With r2SCAN+rVV10, we obtain for KTe<sub>3</sub> (C2/m) a mean atomic volume of 40.6 A^3/atom.
With r2SCAN meta-GGA, we obtain for La<sub>3</sub>AgGeO<sub>7</sub> (P6<sub>3</sub>) a mean atomic volume of 14.7 A^3/atom.
Calculations on YMg2Ni (Cmcm) with r2SCAN meta-GGA yield a mean atomic volume of 20.7 A^3/atom.
With DFT (PBE), we obtain for Sc<sub>3</sub>CdN (Pm-3m) a mean atomic volume of 17.9 A^3/atom.
With r2SCAN+rVV10, we obtain for KZnScS<sub>3</sub> (Cmcm) a mean atomic volume of 22.1 A^3/atom.
Calculations on La<sub>3</sub>Sn (Pm-3m) with r2SCAN meta-GGA yield a mean atomic volume of 32.1 A^3/atom. As measured, it has a volume of 33.65 Å³/atom (diffraction).
Calculations on Nd<sub>4</sub>TaNb<sub>3</sub>O<sub>16</sub> (P2) with r2SCAN meta-GGA yield a mean atomic volume of 13.4 A^3/atom.
Calculations on MgNi<sub>2</sub>Si (Fm-3m) with r2SCAN meta-GGA yield a mean atomic volume of 11.8 A^3/atom.
With r2SCAN meta-GGA, we obtain for D022-TiGa<sub>3</sub> (I4/mmm) a mean atomic volume of 15.4 A^3/atom. Experimentally, TiGa3 (I4/mmm) has a volume of 15.67 Å³/atom (diffraction).
With r2SCAN+rVV10, we obtain for Rb<sub>2</sub>Hg<sub>3</sub>Se<sub>4</sub> (P-1) a mean atomic volume of 30.2 A^3/atom.
Calculations on Ca<sub>2</sub>ScSbO<sub>6</sub> (R3) with HSE06 hybrid DFT yield a mean atomic volume of 12.3 A^3/atom.
With r2SCAN+rVV10, we obtain for BaHgPb (P6<sub>3</sub>/mmc) a mean atomic volume of 34.4 A^3/atom.
With rev-vdW-DF2, we obtain for IrI3F2 (No. 12) a mean atomic volume of 24.7 A^3/atom.
With r2SCAN meta-GGA, we obtain for LiInGa (Pnma) a mean atomic volume of 20.3 A^3/atom.
With optB86b-vdW, we obtain for Sc<sub>2</sub>TeSe (P-6m2) a mean atomic volume of 22.7 A^3/atom.
With r2SCAN+rVV10, we obtain for TiGePo (R-3m) a mean atomic volume of 23.3 A^3/atom.